DFT results

When the (100) surface of ZrNi5B2 (space group Immm) (6.7 Å film) is calculated with r²SCAN+SOC (remark: doubtful: it includes the strain energy of another functional's geometry), the surface energy σ is 2.64 J m⁻².
When tetragonal Au4Lu (space group I4/m, No. 87) is calculated with BEEF-vdW, the density of electronic states g(E) within roughly 0.4 eV on either side of the Fermi level is 0.268 states/eV per atom.
When beta-BiF3(100) (6.5 Å film) is calculated with DFT-r2SCAN, the computed Eg is 5.32 eV.
We ran DFT-PBEsol on a (101) film of V8Pt (about 11 Å thick ({310} on the underlying cubic axes), with Cr for the outermost V) and found that its average nearest-neighbor distance is 2.431 Å, its thickness between the outermost atoms is 9.897 Å and its nearest-neighbour separation between a substitutional atom and the host film is 2.252 Å.
When orthorhombic Zr3SiN(100) (space group Cmcm, No. 63) (3.4 Å film) is calculated with DFT-r2SCAN, the surface energy σ is 1.96 J m⁻².
When monoclinic HgZrS2(100) (space group C2/c, No. 15) (9.3 Å film) is calculated with DFT-PBEsol, the surface energy σ is 0.43 J m⁻².
When neutral V_Se (site 4 of 4) in orthorhombic Mo2WNbSe8 (space group Imm2, No. 44) (24-atom cell) is calculated with GFN1-xTB (tight binding) (remark: doubtful: the cells may differ in a second way, such as a distortion that only some of them made, so their differences needn't come from the stated change), the density of electronic states g(E) within roughly 0.4 eV on either side of the Fermi level is 0.256 states/eV per atom.
We ran MACE-MPA-0 (machine-learned potential) on NiAg2Cu2Ir2 (space group Cm) and found that its K0 is 163 GPa.
We ran DFT-PBEsol on monoclinic W8PbTa7 (space group C2/m, No. 12) (far pair) (remark: doubtful) and found that its E_int of the pair (< 0 for attraction) is -0.187 eV.
We ran SevenNet-l3i5 (machine-learned potential) on Sc_Sr in tetragonal CuSrO2 (1 in 8) and found that its substitution energy E_sub is -1.67 eV.
We ran rev-vdW-DF2 on Co_Cu (site 1 of 2) in orthorhombic Cu4YBa2O8 (space group Cmmm, No. 65) (12.5% Co) and found that its density of electronic states g(E) within roughly 0.4 eV on either side of the Fermi level is 0.319 states/eV per atom, its degree of spin polarisation around EF is -28.79 %, its total spin moment per cell is 2.541 Bohr magnetons and its largest local magnetic moment (spin contribution) is 1.714 Bohr magnetons.
When trigonal Cu2BaGeS4 (space group P3121, No. 152) is calculated with DD-RSH-CAM, the computed widest band gap in the vicinity of the Fermi level is 3.033 eV and the computed E_gap (HOMO-LUMO) is 3.033 eV. Measurements on it find a band gap of 2.49 eV (UV-vis diffuse reflectance).
We ran DFT (LDA) on rhombohedral SnGe3(11-20) (space group R-3, No. 148) (5.2 Å film) and found that its density of electronic states g(E) within roughly 0.2 eV on either side of the Fermi level is 0.386 states/eV per atom.
When a neutral Cu interstitial in MnS2O6F2 (space group P-3) (33-atom cell) is calculated with DFT-r2SCAN, the total spin moment per cell is 16 Bohr magnetons and the largest local magnetic moment (spin contribution) is 4.465 Bohr magnetons.
When Pb_Mo (next to 2 Cu, 8 Mo and 4 Ru) in tetragonal CuRuMo2 (space group P4mm, No. 99) (1 in 16) is calculated with MACE-MPA-0 (machine-learned potential), the substitution energy E_sub is 1.59 eV.
We ran DFT-r2SCAN on tetragonal Sr3BaSb2O(100) (space group I4mm, No. 107) (5.0 Å film) and found that its CBM depth below vacuum is 1.44 eV.
We ran DFT-r2SCAN on Al_Ga in tetragonal GaCu2Ti3 (space group P4/mmm, No. 123) (1 in 4) and found that its substitution energy E_sub is 0.15 eV.
When Sn_Sb (next to 1 Ga and 3 In) in orthorhombic AlGa4In2Sb7 (space group Imm2, No. 44) (1 in 14) is calculated with DFT-r2SCAN, the substitution energy E_sub is 0.83 eV.
When monoclinic NiMnS4 (space group C2/m, No. 12) is calculated with DFT (LDA), the net magnetization is 0.41 μB/atom.
When monoclinic ZnSr2PAs(100) (space group P21/m, No. 11) (21.1 Å film) is calculated with DFT-r2SCAN, the surface energy σ is 0.43 J m⁻².
When neutral v_V in tetragonal GaRh2V (space group I4/mmm, No. 139) (32-atom cell) is calculated with DFT-PBEsol, the density of electronic states g(E) within roughly 0.4 eV on either side of the Fermi level is 0.774 states/eV per atom, the total spin moment per cell is 0.000 Bohr magnetons and the largest local magnetic moment (spin contribution) is 0.000 Bohr magnetons.
When Sb substituting for Al (site 1 of 2) in D022 NbAl3 (space group I4/mmm) (1 in 27) is calculated with DFT-HSE06, the density of electronic states g(E) within roughly 0.4 eV on either side of the Fermi level is 0.184 states/eV per atom.
When cubic PdScLiGe(110) (space group F-43m, No. 216) (6.6 Å film) is calculated with r²SCAN-L, the electron work function is 2.89 eV.
When rhombohedral BiBaO3(11-20) (6.2 Å film) is calculated with DFT-r2SCAN, the E_vac − E_VBM is 5.44 eV.
We ran DFT-r2SCAN on rhombohedral Mo2TaTi2(0001) (space group R-3m, No. 166) (4.6 Å film) and found that its density of electronic states g(E) within roughly 0.2 eV on either side of the Fermi level is 0.986 states/eV per atom.
We ran PET-OMAD-S (machine-learned potential) on tetragonal Pb4HgSe4Te (space group I4mm, No. 107) and found that its atomic volume is 28.5 Å³/atom.
We ran DFT-PBEsol on orthorhombic InAgS2(100) (3.5 Å film) and found that its surface energy σ is 0.35 J m⁻².
We ran DFT-PBEsol on hexagonal Pb3ZnLa5 (space group P63/mcm, No. 193) and found that its density of electronic states g(E) within roughly 0.4 eV on either side of the Fermi level is 1.134 states/eV per atom, its Voigt–Reuss–Hill shear modulus is 21.22 GPa, its VRH-averaged elastic modulus E is 55.85 GPa, its elastic constant C11 is 93.55 GPa, its elastic constant C12 is 49.48 GPa and its elastic constant C13 is 27.19 GPa.
We ran DFT-r2SCAN on tetragonal Sn2ZnBeAs4(100) (space group I-4, No. 82) (14.3 Å film) and found that its E_vac − E_VBM is 5.07 eV.
When monoclinic RhNb(001) (space group P2/m, No. 10) (11.3 Å film) is calculated with DFT-HSE06 (remark: doubtful: it includes the strain energy of another functional's geometry), the surface energy σ is 2.19 J m⁻².
We ran DFT-r2SCAN on Ge_P (site 3 of 3) in monoclinic AlIn5P6 (space group C2, No. 5) (1 in 18) and found that its substitution energy E_sub is 1.91 eV.
When Sn_Ti in rhombohedral Ag3Ti3S8 (space group R-3m, No. 166) (1 in 6) is calculated with DFT-PBEsol, the density of electronic states g(E) within roughly 0.4 eV on either side of the Fermi level is 0.348 states/eV per atom.